C2H8Cl2N4Se2Zn (P-1) / HSE06+D3 (remark: doubtful) / effective mass of electrons 1.81 m₀
NbPd2 (Immm), +1% uniaxial strain along [100] / PBEsol / atomic volume 15 Å3/atom
CrCuPd6 (P4/mmm) / HSE06 (remark: not the ground state) / formation energy from the elements -0.2 eV per atom
MgHf2Ni4Al (P312) / r2SCAN / mean density of states in a window of roughly ±0.4 eV centred on E_F 0.592 states/eV per atom / E − E(P-3m1 ordering) -1.571 meV atom⁻¹
manganese aluminum (P4/mmm), uniaxially strained by -0.75% along [001] / MS-PBEl / mean density of states in a window of roughly ±0.2 eV centred on E_F 0.498 states/eV per atom / average electron speed at the Fermi level 5.059 10⁵ m/s / spin polarization near E_F -41.79 % / largest single-site spin moment (m_max) 2.571 Bohr magnetons / E(ε) − E(0) 0.565 meV atom⁻¹ / uniaxial stress (tension positive) -1.135 GPa; vs experimental value: unstrained MnAl (τ, P4/mmm): ordered moment 1.94 μB (for Mn)
MgPb2SnS4 (C2/m) / PBEsol / atomic volume 23 Å3/atom
AuPd2AgSn2 (P3m1), on the lattice of AuPd2NiSn2 / rMS-RPBEl / mean density of states in a window of roughly ±0.2 eV centred on E_F 0.276 states/eV per atom
CoNi2Ga3 (P4/mmm) / WC (remark: doubtful: it includes the strain energy of another functional's geometry) / formation energy from the elements -0.3 eV per atom
SbGaO3 (R3m) / vdW-DF3-opt1 / atomic volume 13 Å3/atom
Sc4TiSe3 (Cmmm) / PBEsol (remark: not the ground state) / mean density of states in a window of roughly ±0.2 eV centred on E_F 0.755 states/eV per atom / spin polarization near E_F 9.32 % / largest single-site spin moment (m_max) 1.614 Bohr magnetons
Ag4InBi (F-43m) / HSE06 / K_0 69 GPa
HfMnSb (P4/nmm) / MACE-MPA-0 (machine-learned potential) / C44 2.19 GPa / Poisson's ratio (Voigt–Reuss–Hill average) 0.401
CaPbSn2O6 (Pmm2) / PBEsol / atomic volume 14 Å3/atom
orthorhombic inverse perovskite Ca3SiO (Pnma) / GW (G0W0@HSE06) / calculated band gap 1.0 eV; vs experimental value: band gap 0.87 eV (powder, diffuse reflectance)
ordered Ga2.5Al0.5NSb2 (C2) / PET-MAD-S 1.6 (machine-learned potential) / formation energy from the elements -0.2 eV per atom
HfTiS2Se2 (P2/m), on the lattice of HfZrS2Se2 / rev-vdW-DF2 / calculated smallest valence-to-conduction band gap at the same k-point 0.253 eV
Pd3AgCu4In4 (P3m1) / PBEsol / mean density of states in a window of roughly ±0.4 eV centred on E_F 0.332 states/eV per atom
TiNi2Al (Fm-3m), +1.6% biaxial strain in (001), no Poisson relaxation / r2SCAN / mean density of states in a window of roughly ±0.2 eV centred on E_F 0.830 states/eV per atom / average electron speed at the Fermi level 3.119 10⁵ m/s / E(ε) − E(0) 7.057 meV atom⁻¹ / half-trace of the in-plane stress tensor (compression negative) 5.828 GPa
NaSrHfNbO6 (F-43m) / SevenNet-0 (machine-learned potential) / atomic volume 14 Å3/atom
BaZnHgGa2 (Imm2) / r2SCAN / crystal density 7.641 g/cm^3 / mean nearest-neighbor separation 2.829 Å / cell length a 4.577 Å / b-axis lattice constant 4.652 Å / unit cell dimension c 11.08 Å / average Hg-site bond length (4 nearest neighbors) 2.736 Å
PrFe2C2 (I4/mmm) / PBEsol / crystal density 8.141 g/cm^3 / mean nearest-neighbor separation 2.103 Å / cell length a 3.399 Å / unit cell dimension c 9.770 Å / average Pr-site bond length (22 nearest neighbors) 3.045 Å
silver hydrogen difluoride (P63/mmc) / MS1 / atomic volume 15 Å3/atom
ordered Sn0.5Ge0.5Se0.25S0.25Te0.5 (Pm), under 3 GPa / HSE06 / calculated smallest valence-to-conduction band gap at the same k-point 0.326 eV
InGaAl5P7 (R3m) / PET-OMat-S (machine-learned potential) / K_0 78 GPa